Calculated properties

GaInSe₃ in R3̄; BLYP; heat of formation: -0.4 eV per atom
Ni3Au in Pm-3m; WC; theoretical band-gap energy: 0.0 eV
BaBiNaO₆Zr in F4̄3m, (001) in-plane biaxial strain of +0.5%; PBEsol; strain-induced change in total energy: 0.603 meV atom⁻¹; avg. in-plane stress (+ = tension): 1.642 GPa
NbNiSi in F4̄3m, at a pressure of 3 GPa; PET-OMAD-S (machine-learned potential); cell volume per atom: 15 Å3/atom
fluorite-type strontium fluoride, +1% biaxial (110) strain at constant perpendicular cell length; PBEsol; lowest zone-center optical phonon frequency (negative if imaginary): 197.7 cm^-1; mean high-frequency relative permittivity: 2.272 [observed: unstrained SrF2 (Fm-3m): electronic permittivity 2.08 (square of refractive index, labelled sodium D line)]
BaHf₂O₆Sr in Pmm2, +3% biaxial (100) strain at constant perpendicular cell length; PBE (remark: doubtful); average distance from each atom to its closest neighbor: 2.250 angstrom
zinc-blende cadmium sulphide in F4̄3m; GW (G0W0 from PBE); theoretical minimum direct band gap: 1.783 eV [observed: band gap 2.42 eV (sphalerite, 298 K)]
Al₆AsSb₅ in P3m1; LDA; hole effective mass m_h* harmonically averaged over directions: 0.186 m₀
hafnium trisulfide, 2D sheet, ε_biax = +2.4% in plane; r2SCAN; theoretical band-gap energy: 1.6 eV
Ba₃Nb₂O₉Zr in P4/mmm; r2SCAN; heat of formation: -3.3 eV per atom
InN₄Sc₂Y in I4̄m2; r2SCAN; electron band mass: 0.33 m₀
AsNa in P4/mmm; MACE-MPA-0 (machine-learned potential); C44: 15.34 GPa; Voigt-Reuss-Hill Poisson ratio ν_VRH: 0.279; aggregate compressional wave velocity V_P: 4.270 km s⁻¹; speed of sound (shear waves, polycrystal): 2.366 km s⁻¹; Debye temperature Θ_D from the average sound velocity: 285.8 K
MoAl3 in I4/mmm; PET-OMAD-S (machine-learned potential); heat of formation: -0.3 eV per atom
SiO2 in Fddd; revPBE; theoretical band-gap energy: 5.9 eV [observed: SiO2 (phase not stated): band gap 9.0 eV (300 K)]
O₅Rb₂Sn₂ in P4/mmm; PBEsol; theoretical band-gap energy: 0.0 eV
CSi₅ in I4̄m2; r2SCAN; theoretical band-gap energy: 0.0 eV
AlGaN₆Sc₄ in P4/nmm, (100) in-plane biaxial strain of +0.75%; LDA; theoretical band-gap energy: 0.2 eV
HfN₈Si₅ in I4̄; PET-OMat-S+D3(BJ) (machine-learned potential); heat of formation: -1.2 eV per atom
MnO₂Zn in C2/m; PBE+U (remark: doubtful: differences from other cells or methods may come from unequal k-meshes, smearings or other settings); highest spin moment of any atom: 4.260 Bohr magnetons
Mo2Pt3Pd in Pmm2; r2SCAN; near-Fermi-level density of states (DOS, window half-width ≈ 0.2 eV): 0.587 states/eV per atom
AlInN₂ in P3m1, uniaxial [11̄00] strain of +0.75%; PBE+D3(BJ); cell volume per atom: 13 Å3/atom
HfSeTe, sheet; r2SCAN; heat of formation: -1.3 eV per atom
polar orthorhombic zirconium dioxide; PBEsol; lattice constant a: 5.258 angstrom; lattice constant b: 5.054 angstrom; lattice constant c: 5.073 angstrom; ρ: 6.070 g/cc; average distance from each atom to its closest neighbor: 2.068 angstrom; shortest O–neighbor distance in the first coordination shell: 2.037 angstrom [observed: a = 5.26, b = 5.068, c = 5.077 Å (diffraction, on the paper's own axes); ZrO2 (monoclinic, P21/c): density 5.7 g/cm³]
MgGeNP in P3m1, +2% uniaxial strain along [11-20], other dimensions held; PBEsol; static dielectric constant κ: 11
WMo3Te8 in Pm; PBE+D3(BJ); lattice constant a: 6.310 angstrom; lattice constant b: 3.469 angstrom; lattice constant c: 13.28 angstrom; ρ: 8.550 g/cc; average distance from each atom to its closest neighbor: 2.727 angstrom; β angle of the conventional unit cell: 94.17 °
GaInSc₂Se₆ in P3̄m1; MACE-MPA-0+D3(BJ) (machine-learned potential); C11: 60.40 GPa; C12: 83.01 GPa; C13: 25.49 GPa; C33: 108.3 GPa; C44: 14.88 GPa
F₂Na₄SrTe₂ in P4/mmm; PBE+D4; hole effective mass m_h* harmonically averaged over directions: 0.989 m₀
3R-MoSSe in R3m, -3% biaxial strain in the (0001) plane, other dimensions held; MACE-MPA-0+D3(BJ) (machine-learned potential); strain-induced change in total energy: 34.71 meV atom⁻¹; avg. in-plane stress (+ = tension): -10.68 GPa
zincochromite (zinc chromite), (001) in-plane biaxial strain of -1.2%; optB86b-vdW+U (remark: not the ground state; doubtful: it includes the strain energy of another functional's geometry); strain-induced change in total energy: 6.018 meV atom⁻¹
Hf₃O₈Sn in P1̄; PBEsol; energy relative to the C222 ordering: -2.531 meV atom⁻¹
Zr2S3Te in P3m1; r2SCAN+rVV10; near-Fermi-level density of states (DOS, window half-width ≈ 0.2 eV): 0.422 states/eV per atom
CoFe₂Pt in Cmmm; TPSS; magnetization M: 1.8 μB/atom